Computed values

Q: What does PET-OMAD-S (machine-learned potential) give for YTiZr2 (space group P3m1) (under biaxial strain of -0.5% in the (0001) plane)?
A: The V/N is 22.5 Å^3/atom.

Task: estimate the revPBE result for C15 RbBi2.
Answer: V/N 40.3 Å^3/atom

Q: What does PBE give for CaIn2BiP (space group P63mc)?
A: The V/N is 30.1 Å^3/atom.

Task: estimate the PBE result for CuPt-ordered Ga2PAs (space group R3m) (+1.5% uniaxial strain along [11-20]).
Answer: V/N 22.4 Å^3/atom

Q: What does MACE-MPA-0 (machine-learned potential) give for MnPtAgPb (space group F-43m)?
A: The V/N is 18.6 Å^3/atom.

Task: estimate the PET-OMat-S (machine-learned potential) result for In2SeS (space group Pmn21) (P = 6 GPa).
Answer: V/N 22.4 Å^3/atom

Task: estimate the SevenNet-0 (machine-learned potential) result for titanium orthosilicate (space group Cmmm) (under biaxial strain of +0.8% in the (001) plane).
Answer: V/N 9.4 Å^3/atom

Q: What does SevenNet-l3i5 (machine-learned potential) give for TiMo2SiC4 (space group P3m1) (P3m1 configuration, 30% heteroatomic pairs)?
A: The V/N is 12.4 Å^3/atom.

Q: What does PET-MAD-S 1.6 (machine-learned potential) give for Pt2In3Al (space group Cmmm) (-3% biaxial strain in the (001) plane)?
A: The V/N is 20.2 Å^3/atom.

Task: estimate the rigid-ion Morse (force field) result for BaSrTi2O6 (space group P4mm) (+3% biaxial strain in the (001) plane).
Answer: V/N 12.8 Å^3/atom

Task: estimate the MACE-MPA-0 (machine-learned potential) result for W4FeNiB4 (space group C2/m).
Answer: V/N 10.4 Å^3/atom

In experiments on CdSe (P63mc), the volume is 28.05 Å³/atom (diffraction).
Q: What does PBE give for wurtzite CdSe (space group P63mc)?
A: The V/N is 29.6 Å^3/atom.